Simulation summary

LDA gives NiAs-type CrTe a total magnetic moment per atom of 1.60 μB/atom. Experimentally, CrTe (P63/mmc) has a saturation moment per atom of 1.2 μB (hexagonal pyrrhotite structure, 0 K).

PET-MAD-S 1.6 (machine-learned potential) predicts that Pt₃Li₂SN₈ in R-3m has a C44 of 59.93 GPa and a largest normal-mode wavenumber at the simulation cell's Brillouin-zone center of 694.4 cm⁻¹.

r2SCAN predicts that a neutral Ni vacancy (site 2 of 2) in Ni3Sn in Pmmn (32-atom cell) has a density of states N(E) averaged over approximately EF ± 0.4 eV of 0.750 states/eV per atom.

PET-OMat-S (machine-learned potential) gives TiWO₄ in Imm2 a compression modulus of 114 GPa.

PBE predicts that an AlInO₃(11-20) slab in R3c (5.2 Å film) has a specific surface energy of 1.11 J/m2.

LDA gives Sn₂Ge₆TeSSe₆ in Cm a ΔEf of -0.22 eV/atom.

PET-OMat-S+D3(BJ) (machine-learned potential) predicts that a neutral H interstitial defect (Hᵢ) in Ge₃Sn₃N₈ in C2 (28-atom cell, from the pure elements) has a ΔEf of -0.25 eV.

non-SCC DFTB+LJ (tight binding) predicts that a wurtzite BN(10-10) slab (6.6 Å film) has a specific surface energy of -1.95 J/m2.

LDA gives Hf3TiS8 in P2/m a mh* (harmonic average over directions) of 0.655 m_e.

PBEsol predicts that antifluorite Na₂S in Fm-3m has a volume of 22.8 Å^3/atom. Measurements on it find a volume of 23.39 Å³/atom (diffraction).

r2SCAN gives the (110) surface of SnSi3 in C2/m (7.7 Å film, hydrogen-capped) a nucleus-to-nucleus film thickness excluding hydrogen atoms of 7.190 Å and a d_min (non-H atoms only) of 2.352 Å.

HSE06@PBE predicts that a neutral vacancy on the O sublattice (V_O) (5-fold site) in NaRbH₂O₂ in Pm (under +1% of biaxial strain in the (001) plane (on the ordered crystal's own axes), 36-atom cell) has a theoretical widest DOS gap near the Fermi level EF of 3.961 eV and a theoretical E_LUMO − E_HOMO of 3.961 eV.

SevenNet-l3i5+D3(BJ) (machine-learned potential) gives the (11-20) surface of Ga2AlN3 in P3m1 (6.3 Å film) a specific surface energy of 2.25 J/m2.

PBE predicts that Pt substituting for Pd in Pd in Fm-3m (1 in 27) (remark: doubtful) has a density of states N(E) averaged over approximately EF ± 0.4 eV of 1.641 states/eV per atom.

PBE predicts that a Bi₄Ni₃(001) slab in C2/m (16.6 Å film) has a specific surface energy of 0.41 J/m2.

PBE+D3 gives a Cd₂SnSe₂Te(11-20) slab in P-3m1 (6.3 Å film) a density of states N(E) averaged over approximately EF ± 0.2 eV of 0.391 states/eV per atom.